First-principles data

With PBE0, we obtain for SnNb2O6 (C2/c) (+3% biaxial strain in the (001) plane) a theoretical band gap E_g of 3.3 eV. Measurements on unstrained SnNb2O6 (C2/c) find an optical gap of 2.33 eV (roughly, with about 2.45 eV in most powders from a flux, at an unstated temperature, by diffuse reflectance).

Calculations on InTe (Pm-3m) (at 3 GPa) with SCAN yield a DOS within ~0.2 eV of E_F of 0.594 states/eV per atom and an average v_F of 8.133 10⁵ m/s.

Calculations on PbRu2S6 (No. 162) (at a pressure of 6 GPa) with r²SCAN+SOC (remark: doubtful: the gap is so narrow that the bands may be crossed or inverted) yield a theoretical lowest direct bandgap of 0.120 eV.

Calculations on CoPtNiSi3 (Pmm2) with DFT-r2SCAN yield a DOS within ~0.2 eV of E_F of 0.517 states/eV per atom.

With N12, we obtain for HgCu2SbS4 (No. 121) an enthalpy of formation of -0.1 eV/atom.

Calculations on NbAuIn (P63/mmc) with DFT-r2SCAN yield a bulk elastic modulus of 151 GPa.

With DFT-r2SCAN, we obtain for Hf4Pt2In5 (No. 10) (-2.25% isotropic strain within the (001) plane) a mean atomic volume of 20 A^3/atom.

With DFT-r2SCAN, we obtain for Mo2RhPt (No. 65) ([100]–[010] shear strain: +4.5%) a mean NN distance of 2.715 Å, a smallest first-neighbour distance of platinum of 2.715 Å and a maximum first-shell Pt–neighbour separation r_max of 2.828 Å.